Simulation summary

r2SCAN meta-GGA run on TaErCa2O6 (R3) (remark: without LO-TO splitting) finished: top zone-centre optical mode = 737 1/cm
HSE06 hybrid DFT run on W5Ag2S12 (P2) finished: calculated direct band gap = 2.04 eV
r2SCAN0 run on CuY8Sr3F32 (P1) finished: ΔEf = -4.34 eV per atom
r2SCAN+rVV10 run on ZrPtBa2O6 (Fm-3m) finished: D_calc = 7.95 g cm⁻³, energy above the convex hull of competing phases = -10 meV atom⁻¹, crystal binding energy relative to isolated atoms = 6.10 eV per atom
HSE06 hybrid DFT run on V4MgO8 (Imm2) finished: magnetization M = 0.00 Bohr magnetons per atom
r2SCAN meta-GGA run on In2C3N6 (P-31m) finished: ΔEf = 0.06 eV per atom
r2SCAN+rVV10 run on LiCl·H2O(210) slab (Pmma) finished: surface energy σ = 0.35 J m-2
r2SCAN+rVV10 run on MnIn14GeTe8Se16 (Cm) finished: ΔEf = -0.55 eV per atom
r2SCAN meta-GGA run on Hf2C (Fd-3m) finished: ΔEf = -0.77 eV per atom
r2SCAN meta-GGA run on La6WO12 (R-3) finished: Wulff-averaged surface energy = 0.72 J m-2, Wulff area ratio A_{hkl}/A_total for the dominant form = 69 %, particle flatness (Wulff model) = 1.01, elongation ratio of the Wulff shape = 1, degree of sphericity of the equilibrium crystal habit = 0.86, formation energy ΔEf for a 5 nm crystallite = -3.403 eV per atom
r2SCAN meta-GGA run on TlGa12As13 (R3) finished: shear modulus = 45 GPa, E = 111 GPa
r2SCAN meta-GGA run on CrB (Cmcm) finished: D_calc = 6.30 g cm⁻³, crystal binding energy relative to isolated atoms = 5.24 eV per atom, N(EF) = 0.528 per eV per atom [lab value: density 6.2 g/cm³ (single crystal)]
r2SCAN+rVV10 run on BiAu3Pt2Pd4(113) slab (P4mm) finished: surface energy σ = 1.57 J m-2
r2SCAN meta-GGA run on TaCa3NaO6 (R-3c) finished: shear modulus = 58 GPa, E = 146 GPa
r2SCAN meta-GGA run on WO2 (I4/m) finished: mean atomic volume = 12.6 A^3/atom [lab value: WO2 (P21/c): volume 11.09 Å³/atom (diffraction)]
r2SCAN meta-GGA run on In2Ni2Ca(310) slab (C2/m), spin-unpolarized finished: surface energy σ = 0.86 J m-2
HSE06 hybrid DFT run on Th3Ca2Na2N6 (R-3m) finished: calculated direct band gap = 2.54 eV, bandgap calculated with spin–orbit coupling (SOC) = 2.24 eV
HSE06 hybrid DFT run on W3NaS7 (P1) finished: calculated direct band gap = 2.34 eV, bandgap calculated with spin–orbit coupling (SOC) = 2.05 eV
r2SCAN+rVV10 run on Ta2SnSeS4(001) slab (P-1) finished: surface energy σ = 0.20 J m-2
r2SCAN+U run on ilmenite-type MnZnO3 finished: mean atomic volume = 9.8 A^3/atom
the free ion's multiplets run on BiTb3O6 (Ia-3) finished: μ_eff (free f ion, 300 K) = 9.7 Bohr magnetons
r2SCAN+rVV10 run on Al2GeTe2 (P2_1/m) finished: shear modulus = 17 GPa, E = 41 GPa
r2SCAN+U+rVV10 run on MoPbSbO4 (P4_2/m) finished: largest atomic magnetic moment = 1.69 Bohr magnetons, magnetisation μ0M = 0.00 T, energy advantage of parallel spin alignment over the best alternative arrangement = -84 meV per magnetic atom
r2SCAN meta-GGA run on AgPtW (P2/m) finished: shear modulus = 75 GPa, E = 201 GPa
r2SCAN+rVV10 run on PtRhAs(331) slab (Fm-3m) finished: WF = 4.88 eV
r2SCAN meta-GGA run on Li3Ru2IrAl6 (P-3m1) finished: compression modulus = 137 GPa
HSE06 hybrid DFT run on Ni2MgBaLi3K3Cs2As4S4 (P-1) finished: calculated Eg = 1.72 eV
r2SCAN meta-GGA run on La4GeN3(103) slab (P2_1/m) (remark: on (103), with the saddle 0.41 eV below the gas) finished: dissociative adsorption barrier of gas-phase NH3 (r2SCAN) = 0.00 eV
the study of a defect in HSE06 (with r2SCAN's lattice and size correction) run on NaSi2N3 (Cmc2_1), P replacing Si (P_Si) finished: HSE06 dopant donor ionization energy EC − ED = 1.57 eV, defect acceptor ionization energy EA − EV calculated with HSE06 = 4.18 eV, HSE06-calculated depth ΔE of the deepest defect level from the closer of Ec and Ev = 1.57 eV
r2SCAN meta-GGA run on CoTi2Si2 (C2/m) finished: D_calc = 5.08 g cm⁻³, energy above the convex hull of competing phases = 22 meV atom⁻¹, crystal binding energy relative to isolated atoms = 5.43 eV per atom, N(EF) = 0.47 per eV per atom
HSE06 hybrid DFT run on Ac6PtI10 (P-1) finished: calculated direct band gap = 0.71 eV
r2SCAN meta-GGA run on Chevrel-phase Mo3Li2S4 finished: D_calc = 4.78 g cm⁻³, energy above the convex hull of competing phases = 23 meV atom⁻¹, crystal binding energy relative to isolated atoms = 4.60 eV per atom